Ti3Pd4Sb4 (space group I-42m) by r2SCAN+SOC (remark: The undoped crystal's own electrons and holes change the coefficient by 10 μV/K or more up to 10¹⁸ per cm³ at 600 K and up to 10¹⁹ at 900 K, and the second set's often at heavier doping and lower temperature too. Those values hang on the gap, and on giving electrons and holes the same relaxation time) -> S (undoped, 600 K) 131 μV K⁻¹, S (undoped, 900 K) 94 μV K⁻¹
CoCuPtS4 (space group Imma), holes in the valence band by HSE06+SOC -> Seebeck coefficient at 600 K and a carrier concentration of 1e+18 cm⁻³ 698 μV K⁻¹, Seebeck coefficient at 600 K and a carrier concentration of 1e+19 cm⁻³ 501 μV K⁻¹, Seebeck coefficient at 600 K and a carrier concentration of 1e+20 cm⁻³ 311 μV K⁻¹, Seebeck coefficient at 600 K and a carrier concentration of 1e+21 cm⁻³ 153 μV K⁻¹
O8SnSr6 (space group Fm-3m) by DFT-r2SCAN (remark: without LO-TO splitting) -> maximum zone-center phonon frequency (no LO-TO splitting) 505 cm⁻¹
CdCsTbTe3 (space group Cmcm), at a temperature of 300 K by r2SCAN+rVV10 -> median speed of the phonons responsible for heat conduction along the easiest heat-flow direction 1.1 km/s, median relaxation time of heat-carrying phonons along the highest-κ direction 12 ps
MgO6PtSr2 (space group R-3), at a temperature of 300 K by DFT-r2SCAN -> median mean free path Λ of thermal energy carriers 3.1 nm, median heat-carrier speed 2.0 km/s, thermal-conductivity-weighted median phonon lifetime 1.7 ps
CdHg2SeTe2 (space group Cmc2_1) by r2SCAN+SOC (remark: The undoped crystal's own electrons and holes change the coefficient by 10 μV/K or more up to 10¹⁹ per cm³ at 300 K, up to 10²⁰ at 600 K and up to 10²⁰ at 900 K, and the second set's often at heavier doping and lower temperature too. Those values, of which some even have their sign reversed, hang on the gap, and on giving electrons and holes the same relaxation time. r2SCAN can close a real gap. HSE06 gives these bands a gap of 0.25 eV) -> intrinsic carrier concentration at 300 K 6.2e+17 cm^-3, intrinsic carrier concentration at 600 K 2.7e+18 cm^-3, intrinsic carrier concentration at 900 K 6.6e+18 cm^-3
GeHgSe (space group C2/m) by HSE06+SOC -> thermoelectric power of the undoped crystal along its least conducting principal axis at 300 K -40 μV K⁻¹, thermoelectric power of the undoped crystal along its least conducting principal axis at 600 K -56 μV K⁻¹, thermoelectric power of the undoped crystal along its least conducting principal axis at 900 K -64 μV K⁻¹
Heusler Cu2DyIn by DFT-r2SCAN -> ħω_max 21 meV
AlCrO6Rh (space group P4_2nm), at a temperature of 300 K by DFT-r2SCAN -> frequency at 50% cumulative lattice thermal conductivity 96 cm⁻¹, frequency at 90% cumulative lattice thermal conductivity 218 cm⁻¹
Ge3O4 (space group Pbam) by DFT-r2SCAN -> vib. free energy (50 K) 64 meV/atom, vib. free energy (100 K) 62 meV/atom, vib. free energy (200 K) 53 meV/atom, vib. free energy (298 K) 36 meV/atom, vib. free energy (600 K) -52 meV/atom, vib. free energy (1000 K) -225 meV/atom
AlLaO6W (space group P312) by DFT-r2SCAN (remark: without LO-TO splitting) -> maximum zone-center phonon frequency (no LO-TO splitting) 823 cm⁻¹
Ba3O5Sn (space group I4/mcm), free carriers (electrons) by r2SCAN+SOC -> Seebeck coefficient at 900 K and a carrier concentration of 1e+18 cm⁻³ -544 μV K⁻¹, Seebeck coefficient at 900 K and a carrier concentration of 1e+19 cm⁻³ -347 μV K⁻¹, Seebeck coefficient at 900 K and a carrier concentration of 1e+20 cm⁻³ -165 μV K⁻¹
Cl3CuRb2 (space group Pnma) by r2SCAN+rVV10 and r2SCAN -> vibrational frequency with the highest IR intensity 123 cm⁻¹, integrated intensity of the strongest infrared absorption band 123 km/mol, sum of infrared (IR) band intensities 448 km/mol, highest polar LO phonon frequency 236 cm⁻¹
thortveitite-type In2Ge2O7 (space group C2/m), electrons by r2SCAN+SOC -> Seebeck coefficient at 300 K and a carrier concentration of 1e+18 cm⁻³ -325 μV K⁻¹, Seebeck coefficient at 300 K and a carrier concentration of 1e+19 cm⁻³ -145 μV K⁻¹, Seebeck coefficient at 300 K and a carrier concentration of 1e+20 cm⁻³ -39 μV K⁻¹
CsMnS3 (space group P-1) by r2SCAN+rVV10 -> average phonon frequency of the Cs atoms 57 cm⁻¹, average phonon frequency of the Mn atoms 222 cm⁻¹, average phonon frequency of the S atoms 212 cm⁻¹
CaSb2Te4 (space group R-3m) by r2SCAN+rVV10 -> specific heat at constant volume at 298 K 0.215 kJ/(kg K)
Ca4N4Ti (space group P-1), free carriers (electrons) by HSE06+SOC -> Seebeck coefficient at 600 K and a carrier concentration of 1e+18 cm⁻³ -504 μV K⁻¹, Seebeck coefficient at 600 K and a carrier concentration of 1e+19 cm⁻³ -308 μV K⁻¹, Seebeck coefficient at 600 K and a carrier concentration of 1e+20 cm⁻³ -134 μV K⁻¹, Seebeck coefficient at 600 K and a carrier concentration of 1e+21 cm⁻³ -44 μV K⁻¹
IO4Rb (space group I4_1/a) by DFT-r2SCAN (remark: without LO-TO splitting) -> maximum zone-center phonon frequency (no LO-TO splitting) 859 cm⁻¹ [experiment: highest zone-centre phonon = 853.3 cm⁻¹ (powder, 293 K, Raman)]
Te5Zr (space group Cm) by r2SCAN and r2SCAN+rVV10 (remark: signs depend on the cell's orientation) -> r42 (electronic contribution) 1.49 pm/V, r11 (electronic contribution) -4.61 pm/V, r51 (electronic contribution) -1.69 pm/V, r62 (electronic contribution) -0.05 pm/V, r21 (electronic contribution) -0.02 pm/V, r53 (electronic contribution) -0.95 pm/V
Li3O4Ru (space group P2/c) by DFT-HSE06 -> optical permittivity ε_opt 4.75, RI 2.18, birefringence δ 0.365, below-bandgap Fresnel reflectance 0.138, electronic polarizability α_e 9.41 Å³ per formula unit
LuO12Y7 (space group I2_12_12_1) by DFT-r2SCAN -> calculated electronic band gap 4.54 eV
Sr3DyRhO6 (space group R-3c), at 600 K by DFT-r2SCAN -> phonon frequency below which 50% of the heat is carried for a grain size of 100 nm 76 cm⁻¹, phonon frequency below which 90% of the heat is carried for a grain size of 100 nm 202 cm⁻¹
Ba3Ho4O9 (space group R32) by DFT-r2SCAN (remark: 4f levels left out) -> energy above the convex hull 24 meV/atom, ρ_calc 7.52 g cm⁻³
Ba2P2O7 (space group Pnma) by DFT-HSE06 -> optical permittivity ε_opt 2.55, RI 1.60, birefringence δ 0.004, below-bandgap Fresnel reflectance 0.053, electronic polarizability α_e 14.8 Å³ per formula unit